Computed values

As measured, HfO2 (monoclinic, P21/c) has a smallest direct gap of 5.61 eV (powder, 300 K, diffuse reflectance). Within DD-r2SCANH, HfO2 [Pbca] is found to have a calculated Eg (direct) of 6.914 eV.

Within DFT-PBEsol, intermetallic MgNbFeAl [F4̄3m] (remark: without LO-TO splitting) is found to have an ω_max(Γ) of 390 cm⁻¹.